{"formula": "AuInS2", "sg": "P3m1", "xc": "AM05", "average volume per atom [Å³ per atom]": 25.3}
{"formula": "hcp Hf", "sg": "P6_3/mmc", "case": "biaxial ε_∥ = +0.75%, (10-10) plane", "xc": "PBE", "remark": "without LO-TO splitting", "highest optical phonon frequency at Γ [cm⁻¹]": 99}
{"formula": "Pb2HfNbO6", "sg": "P4/mmm", "case": "shear strain of +2.25% between the [110] and [001] directions", "xc": "optB88-vdW", "mean density of states in a window of roughly ±0.2 eV centred on E_F [states/eV per atom]": 0.348}
{"formula": "CdZn3S4", "sg": "P3m1", "case": "+1% biaxial strain in the (0001) plane", "xc": "PW91", "hole effective mass (harmonic mean over directions) [m_e]": 0.468}
{"formula": "ordered RuGe0.5Si0.5", "sg": "P2_1", "case": "+1.5% (001) biaxial strain, out-of-plane dimension fixed", "xc": "PBEsol", "average nearest-neighbour interatomic distance [Å]": 2.422, "min. Ge–1NN distance [Å]": 2.441, "longest Ge bond length in the first coordination shell [Å]": 3.018}
{"formula": "In6GaAlN8", "sg": "Pm", "case": "biaxial ε_∥ = -1.5%, (001) plane", "xc": "GFN1-xTB (tight binding)", "E(ε) − E(0) [meV atom⁻¹]": 3.442, "mean in-plane stress σ_∥ (positive = tensile) [GPa]": -2.205}
{"formula": "Fe2CoNi", "sg": "P4/mmm", "case": "+4.5% shear strain between [001] and [100]", "xc": "PBEsol", "calculated band gap E_g [eV]": 0.00}
{"formula": "PdPb2", "sg": "I4/mcm", "case": "biaxial ε_∥ = +1%, (001) plane", "xc": "PBE", "calculated band gap E_g [eV]": 0.00, "measured": "unstrained PdPb2 (I4/mcm): band gap 0 eV (a metal, no gap)"}
{"formula": "BSc2N3", "sg": "P3m1", "xc": "LDA", "calculated band gap E_g [eV]": 2.02}
{"formula": "BiTe", "sg": "Fm-3m", "case": "+1.5% biaxial strain in the (110) plane, other dimensions held", "xc": "LDA", "mean density of states in a window of roughly ±0.2 eV centred on E_F [states/eV per atom]": 0.788, "E(ε) − E(0) [meV atom⁻¹]": 5.171, "mean in-plane stress σ_∥ (positive = tensile) [GPa]": 1.682}
{"formula": "YTiO3", "sg": "R-3c", "xc": "vdW-DF2", "calculated band gap E_g [eV]": 0.00, "measured": "YTiO3 (Pnma): band gap 0.6 eV (single crystal, 4 K, absorption onset)"}
{"formula": "LaIn3", "sg": "Pm-3m", "case": "keeping the LuIn3 lattice", "xc": "LDA", "wavenumber of the lowest-lying optical phonon at the Brillouin zone centre (negative if imaginary) [cm⁻¹]": 98.08}